Calculated properties

- NbCoNiAl (P42/mmc): r²SCAN calculated band gap 0.00 eV
- RuNb7 (I4/mmm): GFN1-xTB (tight binding) volume 18.1 Å³/atom
- Nb2Co2GeTi (Pmc21): MACE-MPA-0 (machine-learned potential) shear modulus (Hill average) 42.36 GPa, Young's modulus (Hill average) 117.9 GPa, Poisson's ratio (Hill average) 0.392, longitudinal speed of sound in a polycrystal 5.446 km/s, transverse speed of sound in a polycrystal 2.298 km/s, elastic Debye temperature 316.3 K
- gamma-SeO2 (Pmc21): r2SCAN+D3(BJ) volume 14.0 Å³/atom; vs experimental value: SeO2 (P42/mbc): volume = 14.75 Å³/atom (286 K, diffraction)